lacunar spinel GaV4S8 (F-43m): theory against experiment

Lattice constant a
- calculated, r²SCAN: 9.703 Å
- calculated, rev-vdW-DF2: 9.6 Å
- calculated, GGA-PBE: 9.728 Å
- calculated, optB88-vdW: 9.719 Å
- calculated, r2SCAN+D4: 9.66 Å
- calculated, AM05: 9.521 Å
- calculated, BEEF-vdW: 9.772 Å
- calculated, GGA-PBEsol: 9.512 Å
- calculated, OFR2: 9.581 Å
- calculated, HSE: 9.848 Å
- calculated, SCAN: 9.682 Å
- calculated, PBE0: 9.881 Å
- calculated, vdW-DF3-opt2: 9.581 Å
- calculated, DFT-LDA: 9.419 Å
- measured: 9.661 Å (300 K, X-ray powder diffraction)
- measured: 9.665 Å (295 K, synchrotron powder X-ray diffraction)

Bulk modulus
- calculated, GGA-PBEsol: 89.9 GPa
- calculated, DFT-LDA: 98.1 GPa
- calculated, RPBE: 65 GPa
- calculated, r2SCAN0: 65.1 GPa
- calculated, GGA-PBE: 74.3 GPa
- calculated, revPBE: 67.3 GPa
- calculated, r²SCAN: 81.1 GPa
- calculated, vdW-DF2: 63.5 GPa
- calculated, BLYP: 57.8 GPa
- calculated, r2SCAN+D4: 85 GPa
- calculated, PET-OMat, Reuss's bound at 300 K, on a structure that the potential relaxed and DFT didn't: 61.1 GPa
- calculated, r2SCAN+rVV10: 86.2 GPa
- calculated, r2SCAN+D3: 86.8 GPa
- calculated, SCAN: 80.4 GPa
- measured: 116.3 GPa (single crystal, 295 K, single-crystal synchrotron X-ray diffraction in a diamond anvil cell)

Band gap
- calculated, rev-vdW-DF2: 0.00 eV
- calculated, DFT-LDA: 0.00 eV
- calculated, HSE06+D3: 0.88 eV
- calculated, vdW-DF-cx: 0.00 eV
- calculated, PBE0: 1.72 eV
- calculated, HSE: 0.26 eV
- calculated, GGA-PBE: 0.00 eV
- calculated, GGA-PBEsol: 0.00 eV
- calculated, PBE+U: 0.59 eV
- calculated, optB88-vdW: 0.00 eV
- calculated, r²SCAN: 0.00 eV
- calculated, vdW-DF3-opt2: 0.00 eV
- calculated, B3LYP: 1.59 eV
- calculated, RPBE: 0.00 eV
- measured: 0.2 eV (single crystal, 300 K, extrapolation of the optical conductivity edge)

Highest zone-center phonon (calculated without LO-TO splitting)
- calculated, r²SCAN: 457 cm⁻¹
- measured: 443.1 cm⁻¹ (cubic lacunar spinel, single crystal, 100 K, infrared reflectivity)
- measured: 443 cm⁻¹ (the highest of the infrared-active modes, at 100 K, by infrared reflectivity, on a single crystal)

Net moment
- calculated, WC: 0.385 μB/atom
- calculated, RPBE: 0.385 μB/atom
- calculated, AM05: 0.03 μB/atom
- calculated, PBE0: 0.538 μB/atom
- calculated, DFT-LDA: 0 μB/atom
- calculated, optB86b-vdW: 0.076 μB/atom
- calculated, PBE+D3: 0.076 μB/atom
- calculated, GGA-PBEsol: 0.33 μB/atom
- calculated, vdW-DF-cx: 0.05 μB/atom
- calculated, LDA (VWN): 0 μB/atom
- calculated, SCAN: 0.385 μB/atom
- calculated, rVV10: 0.075 μB/atom
- calculated, r²SCAN: 0.385 μB/atom
- calculated, HSE: 0.385 μB/atom
- measured: 0.062 μB (saturation moment per atom)

Volume
- calculated, PBE0: 18.55 Å³/atom
- calculated, GGA-PBE: 17.7 Å³/atom
- calculated, OFR2: 16.91 Å³/atom
- calculated, MACE-MPA-0 (machine-learned potential): 17.67 Å³/atom
- calculated, r2SCAN+D3: 17.2 Å³/atom
- calculated, GGA-PBEsol: 16.72 Å³/atom
- calculated, optB86b-vdW: 17.05 Å³/atom
- calculated, rVV10: 17.68 Å³/atom
- calculated, HSE: 18.37 Å³/atom
- calculated, AM05: 16.6 Å³/atom
- calculated, DFT-LDA: 16.07 Å³/atom
- calculated, revPBE: 18.19 Å³/atom
- calculated, PBE+U: 18.99 Å³/atom
- calculated, BEEF-vdW: 17.94 Å³/atom
- measured: 17.34 Å³/atom (diffraction)